Calculated properties

r²SCAN gives NiMnO(SO₄) in C2/m a maximum local magnetic moment of 3.96 Bohr magnetons, a saturation magnetization of 0.34 T and a FM stabilisation energy against the most favourable competing order of -37.2 meV per magnetic atom.
r²SCAN gives KLi6WO6 in R-3m (remark: the magnetic order is undecided) a maximum local magnetic moment of 0.45 Bohr magnetons, a saturation magnetization of 0.08 T and a FM stabilisation energy against the most favourable competing order of 0.0 meV per magnetic atom.
r²SCAN gives TaVBe₄ in P-6m2 a maximum local magnetic moment of 1.07 Bohr magnetons, a saturation magnetization of 0.00 T, a modulus of the electron spin polarization P(EF) of 0.0 % and a FM stabilisation energy against the most favourable competing order of -2 meV per magnetic atom.
r2SCAN+U+rVV10 gives Ba₂Cr(BO₃)₂ in C2/m a maximum local magnetic moment of 3.05 Bohr magnetons, a saturation magnetization of 0.00 T and a FM stabilisation energy against the most favourable competing order of -3 meV per magnetic atom.
r²SCAN predicts that Cs₂AgTcBr₆ in Fm-3m has a maximum local magnetic moment of 1.52 Bohr magnetons and a saturation magnetization of 0.07 T.
r2SCAN+U gives LuCu₃Fe₄O₁₂ in Im-3 a maximum local magnetic moment of 3.90 Bohr magnetons, a saturation magnetization of 0.00 T and a FM stabilisation energy against the most favourable competing order of -202 meV per magnetic atom.
r2SCAN+rVV10 gives IrOF₄ in C222₁ a maximum local magnetic moment of 0.89 Bohr magnetons, a saturation magnetization of 0.00 T and a FM stabilisation energy against the most favourable competing order of -149.8 meV per magnetic atom.
r²SCAN predicts that CeFe₃Rh₁₂ in R-3m has a maximum local magnetic moment of 3.42 Bohr magnetons, a saturation magnetization of 0.00 T, a modulus of the electron spin polarization P(EF) of 0.0 % and a FM stabilisation energy against the most favourable competing order of -19 meV per magnetic atom.
Measurements on LiCoPO4 (Pnma) find an ordered moment of 3.54 μB (for Co, at a low temperature, by neutron diffraction, on a single crystal). Measurements on LiCoPO4 (olivine, orthorhombic, Pnma) find a saturation moment per atom of 0.5143 μB (along b, pulsed-field magnetization). r2SCAN+U predicts that LiCoPO₄ (lithium cobalt phosphate) in I-42d has a maximum local magnetic moment of 2.59 Bohr magnetons, a saturation magnetization of 0.00 T and a FM stabilisation energy against the most favourable competing order of -1 meV per magnetic atom.
PBE+U gives La2NiFeO6 in C2/m a maximum local magnetic moment of 3.33 Bohr magnetons, a saturation magnetization of 0.00 T and a FM stabilisation energy against the most favourable competing order of -26 meV per magnetic atom.
r2SCAN+U+rVV10 predicts that Mn₂O(PO₄) in C2/c has a maximum local magnetic moment of 4.21 Bohr magnetons, a saturation magnetization of 0.00 T and a FM stabilisation energy against the most favourable competing order of -34 meV per magnetic atom.
r²SCAN gives AgRe2O8 in P-4m2 a maximum local magnetic moment of 0.47 Bohr magnetons, a saturation magnetization of 0.00 T and a FM stabilisation energy against the most favourable competing order of -2 meV per magnetic atom.